Calculated properties

Zr5NiSb3 [No. 193] was studied in r2SCAN, where its magnetization M equals 0.00 μB/atom.
Within r2SCAN, the (110) surface of C15 HfW2 [Fd-3m] is found to have a surface formation energy of 3.33 J/m².
Within r2SCAN, a (01-18) slab of Y3N2 [No. 166] is found to have a work function of 2.32 eV.
Within r2SCAN, Sr2AuSb [No. 225] is found to have an atomic volume of 30.7 Å³ per atom.
A (101) slab of YMgCo2Ni2 [No. 44] was studied in r2SCAN, where its surface formation energy equals 1.78 J/m².
Within r2SCAN, CuIn2PS2 [No. 119] is found to have a K_0 of 71 GPa.
Within r2SCAN, Mn2Si [No. 194] is found to have a largest atomic magnetic moment of 3.23 μ_B, a saturation magnetization of 1.86 T, a Fermi-level spin polarization magnitude of 34 % and an energy advantage of parallel spin alignment over the best alternative arrangement of 36 meV per magnetic atom.
Within r2SCAN, Y2BC2 [No. 139] is found to have a magnetization M of 0.00 μB/atom.
Fe4Al3 [No. 139] was studied in r²SCAN+DMFT at 600 K with a fixed double counting, paramagnetic, where its E_g (DMFT, paramagnetic) equals 0.0 eV, its max. local √⟨m_z²⟩ (DMFT) equals 2.13 μ_B and its local magnetic moment at long times in dynamical mean-field theory equals 1.41 μ_B.
Within r²SCAN+rVV10, tantalum trisulfide [No. 12] is found to have a theoretical density of 5.86 g/cm³, a decomposition energy (negative if stable) of -57 meV/atom, an energy of cohesion of 5.32 eV per atom and a density of states at the Fermi energy of 0.10 per eV per atom. As measured, TaS3 (monoclinic, P21/m) has a density of 6.2 g/cm³ (X-ray diffraction).
Within r2SCAN, CsNa2F3 [Immm] is found to have a magnetization M of 0.00 μB/atom.
The (22-1) surface of Rb2Te5 [C2/m] was studied in r²SCAN+rVV10, where its surface formation energy equals 0.27 J/m².
Within r2SCAN, the (111) surface of MnSc2O4 [Fd-3m] is found to have a surface formation energy of 1.62 J/m².
Al3O3N [No. 166] was studied in r2SCAN, where its calculated band gap equals 4.99 eV.
Zr2S [No. 58] was studied in r2SCAN, where its atomic volume equals 18.7 Å³ per atom.
CoP3 [Im-3] was studied in the RPA on formation and cohesion (on r²SCAN's orbitals), where its atomisation energy per atom within the random phase approximation (RPA) equals 4.04 eV per atom.
Within r2SCAN, a (301) slab of FeCo8 [No. 139] is found to have a surface formation energy of 2.42 J/m².
Within r²SCAN+rVV10, bismuth chloride [No. 62] is found to have a calculated band gap of 3.65 eV.
sodium yttrium oxide [No. 15] was studied in the RPA on the volume (on r²SCAN's orbitals), where its equilibrium volume V_0 within the random phase approximation (RPA) equals 13.68 Å³ per atom. As measured, it has a volume of 13.62 Å³/atom (diffraction).
Within r2SCAN, a (111) slab of MnGaAl [No. 129] is found to have a work function of 4.35 eV.
Within r²SCAN+U, FeSbO4 [I41md] is found to have a K_0 of 206 GPa.
Within r2SCAN, FeGa [R-3m] is found to have a magnetization M of 1.18 μB/atom.
Cu3Cr4Te8 [Imm2] was studied in r2SCAN, where its magnetization M equals 0.76 μB/atom.
NaYZrS4 [No. 10] was studied in r2SCAN, where its theoretical density equals 3.25 g/cm³, its decomposition energy (negative if stable) equals 45 meV/atom and its energy of cohesion equals 5.19 eV per atom.
Within the RPA on formation and cohesion (on r²SCAN's orbitals), Sc2Al [P63/mmc] is found to have a RPA formation energy of -0.38 eV per atom and an atomisation energy per atom within the random phase approximation (RPA) of 4.07 eV per atom.
Y4GeS3 [No. 166] (temperature: 300) was studied in Boltzmann equation in r²SCAN, where its mean relative phonon linewidth at room temperature (BTE, r2SCAN) equals 0.78 % and its off-diagonal fraction κ_OD/κ_L at room temperature (BTE, r2SCAN) equals 1.12 %.
Ba2Ca2P2O [No. 139] was studied in r²SCAN+rVV10, where its shear modulus G equals 36 GPa and its Young's modulus E equals 88 GPa.
The (20-1) surface of CuGaSeS [Cc] was studied in r2SCAN, where its surface formation energy equals 0.48 J/m².
Within r²SCAN+rVV10, Sr3Y4O9 [No. 155] is found to have a shear modulus G of 51 GPa and a Young's modulus E of 135 GPa.
antiperovskite Yb3SnO was studied in r²SCAN+rVV10, where its theoretical density equals 10.26 g/cm³, its decomposition energy (negative if stable) equals -70 meV/atom, its energy of cohesion equals 4.44 eV per atom and its density of states at the Fermi energy equals 0.44 per eV per atom.
Within r2SCAN, Sr2Zn3Si [No. 8] is found to have a K_0 of 46 GPa.
Ca6FeRh3O12 [R32] was studied in r²SCAN+U, where its magnetization M equals 0.00 μB/atom.